DFT results

Task: estimate the HSE06@PBE result for GaAlO<sub>3</sub> (Pmn2<sub>1</sub>).
Answer: calculated minimum direct energy gap 4.362 eV
As measured, GaAlO3 (alloy, R-3c) has a band gap of 6.45 eV (film, XPS energy-loss onset).